| crystal | space group | system | functional | remark | result | observed |
|---|---|---|---|---|---|---|
| NbY₃O₇ | Cmmm | - | r2SCAN | - | formation energy per atom -3.66 eV per atom | - |
| VTiGe₂Si₂ | F222 | - | PBEsol | - | electronic DOS in a window of about ±0.2 eV centered on the Fermi energy 0.345 states/eV per atom | - |
| Zn₄MgHf | Pmma | (001)-plane biaxial strain: +1.5%, cell clamped out of plane | PBE | - | theoretical bandgap 0.00 eV | - |
| Ga₆N₃P₂As | P3m1 | (0001) in-plane biaxial strain of +1.2% | PBEsol | - | electronic DOS in a window of about ±0.4 eV centered on the Fermi energy 0.077 states/eV per atom; E_strain 2.832 meV per atom; mean in-plane stress (negative in compression) 2.455 GPa | - |
| Au₃Fe₃O₈ | R32 | (0001) in-plane biaxial strain of -3% | PBE | - | net magnetic moment μ 0.56 μB/atom | - |
| SiSe₂ | I-42d | in the GeSe₂ lattice | PBE | - | bulk modulus K 13 GPa | - |
| VS₂ | - | sheet, +1.5% in-plane uniaxial strain perpendicular to the shortest lattice vector | LDA | - | electronic DOS in a window of about ±0.2 eV centered on the Fermi energy 0.744 states/eV per atom; near-E_F spin polarization -17.42 %; maximum spin magnetic moment on a single atom 0.592 μ_B | - |
| TiSiC₂ | P6₃mc | - | PET-OMAD-S (machine-learned potential) | without LO-TO splitting | highest-frequency Γ mode without LO–TO splitting 792 cm-1 | - |
| V₂Ti₂WC₅ | R3m | (0001) in-plane biaxial strain of +2.4% | PET-MAD-S 1.6 (machine-learned potential) | - | atomic volume 10.0 Å^3/atom | - |
| PbSnSe2Te | - | sheet | optB86b-vdW | - | theoretical bandgap 0.00 eV | - |
| TiZrBa₂O₆ | Amm2 | -0.5% uniaxial strain parallel to [100] | LDA | doubtful | harmonic mean of the directional hole effective masses 1.364 m_e | - |
| Al3P2As | I-4m2 | - | PBE0 | - | theoretical bandgap 2.88 eV | - |
| MgCdAl4O8 | F-43m | - | PBE | - | calculated density 4.277 g/cm³; average distance from each atom to its closest neighbor 1.960 Å; length of lattice vector a 8.333 Å; ⟨d⟩ from the Cd site to its 4 NNs 2.095 Å | - |
| LaIrGe | I41md | - | PBE | - | atomic volume 23.0 Å^3/atom | - |
| GeSi₂N₄ | P2₁/m | (001) in-plane biaxial strain of -0.8% | PBEsol+D3(BJ) | - | theoretical bandgap 3.55 eV | - |
| In₈TeSSe₆ | R3m | (0001) in-plane biaxial strain of -1% | PBE+D3(BJ) | - | length of lattice vector a 8.018 Å; c 25.32 Å; calculated density 5.484 g/cm³; average distance from each atom to its closest neighbor 2.638 Å; shortest center-to-vertex distance in the Te coordination polyhedron 2.808 Å; longest Te–neighbour distance in the first coordination sphere 2.808 Å | - |
| W₂VTiN₂ | C222 | - | MS2 | - | electronic DOS in a window of about ±0.4 eV centered on the Fermi energy 0.420 states/eV per atom | - |
| Ge₃Si₃N₈ | C2 | (010) in-plane biaxial strain of +1.2% | PBE | - | mean in-plane stress (negative in compression) 3.755 GPa | - |
| Sc₂CdTe₄ | I-4 | -4.5% uniaxial strain parallel to [001] | r2SCAN | - | length of lattice vector a 6.522 Å; c 12.19 Å; calculated density 4.564 g/cm³; average distance from each atom to its closest neighbor 2.804 Å; shortest center-to-vertex distance in the Cd coordination polyhedron 2.855 Å; longest Cd–neighbour distance in the first coordination sphere 2.855 Å | - |
| Zn₂CdO₃ | I-4m2 | - | PBEsol | doubtful: the gap is so narrow that the bands may be crossed or inverted | theoretical minimum direct band gap 0.052 eV | - |
| PtSi | Fm-3m | - | rVV10 | - | atomic volume 16.7 Å^3/atom | PtSi (Pnma): volume = 14.95 Å³/atom (diffraction) |
| CaMg14Nb | P-6m2 | +1.6% biaxial strain in the (0001) plane, other dimensions held | PBE | - | electronic DOS in a window of about ±0.4 eV centered on the Fermi energy 0.618 states/eV per atom | - |
| GaIn₂P₃ | I-4m2 | - | MACE-MPA-0 (machine-learned potential) | - | atomic volume 24.7 Å^3/atom | - |
| ZnMg₇O₈ | P2/m | - | HSE06@PBE | - | theoretical minimum direct band gap 5.475 eV | - |
| 4H-ZnS | - | - | SevenNet-l3i5 (machine-learned potential) | - | atomic volume 20.3 Å^3/atom | volume = 19.81 Å³/atom (4-layer polytype, diffraction) |
| Ga₂TeSe | P-6m2 | - | MACE-MPA-0+D3(BJ) (machine-learned potential) | - | formation energy per atom -0.45 eV per atom | - |
| Pd₂TeSe | P-6m2 | in the Cu₂TeSe lattice | PBEsol | - | average distance from each atom to its closest neighbor 2.447 Å; average distance from the Pd site to its first coordination shell 2.461 Å | - |
| CdAu₂Ni₄Li | Pmmm | - | PET-OMat-S (machine-learned potential) | without LO-TO splitting | highest-frequency Γ mode without LO–TO splitting 410 cm-1 | - |
| CaCN₂ | R-3m | +1.2% uniaxial strain parallel to [11-20] | PBE | - | theoretical minimum direct band gap 4.343 eV | - |
| ThSbSe | P4/nmm | in the ThSbTe lattice | SevenNet-0 (machine-learned potential) | - | modulus of rigidity (Hill average) 17.11 GPa; polycrystalline Young's modulus (Hill) 45.98 GPa; single-crystal elastic constant C11 65.98 GPa; single-crystal elastic constant C12 41.29 GPa; single-crystal elastic constant C13 36.64 GPa; single-crystal elastic constant C33 81.00 GPa | - |
| Sr2TiSnO6 | P4/mmm | - | PBE | - | atomic volume 13.0 Å^3/atom | - |
| Mn₃LaCa₂O₇ | Pmmm | - | PBE+U | - | maximum spin magnetic moment on a single atom 4.230 μ_B | - |